BaAgSn (Imm2) by DFT-r2SCAN -> atomic volume 30.2 Å3/atom
LaYCu2 (Amm2) by r2SCAN+SOC -> atomic volume 23.3 Å3/atom
BaAg2As2 (I4/mmm) by SevenNet-l3i5 (machine-learned potential) -> atomic volume 24.3 Å3/atom [measured: volume = 23.02 Å³/atom (295 K, diffraction)]
zircon scandium orthovanadate by DFT-PBEsol -> atomic volume 11.6 Å3/atom [measured: volume = 11.79 Å³/atom (296 K, diffraction)]
HfSn2S5Se (P3m1) by DFT (LDA) -> atomic volume 21.8 Å3/atom
Hf2AsP (R3m) by DFT-PBEsol -> atomic volume 18.3 Å3/atom
Ta2W (I4/mmm) by LDA+SOC -> atomic volume 16.6 Å3/atom
HgZn2S3 (Cm) by DFT-HSE06 -> atomic volume 21.9 Å3/atom
calcium fluorotitanate (Fm-3m) by DFT-r2SCAN -> atomic volume 17.5 Å3/atom [measured: CaTiF6 (R-3m): volume = 16.99 Å³/atom (diffraction)]
In4C3 (R-3m) by DFT-r2SCAN -> atomic volume 17.0 Å3/atom
La6AsP3Se2 (C2), +2.4% biaxial strain parallel to (100) by DFT-HSE06 -> atomic volume 28.8 Å3/atom
Al3PAsSb (P3m1) by DFT-r2SCAN -> atomic volume 24.1 Å3/atom
Hf4WCr (P4/mmm) by DFT-r2SCAN -> atomic volume 19.6 Å3/atom
V2Cr3 (I4/mmm), -0.5% biaxial strain parallel to (110) by DFT (LDA) -> atomic volume 11.4 Å3/atom
ZnSc2Hf (P4/mmm) by DFT-HSE06 -> atomic volume 21.3 Å3/atom
Y2Rh3Si (R-3m) by DFT-r2SCAN -> atomic volume 17.2 Å3/atom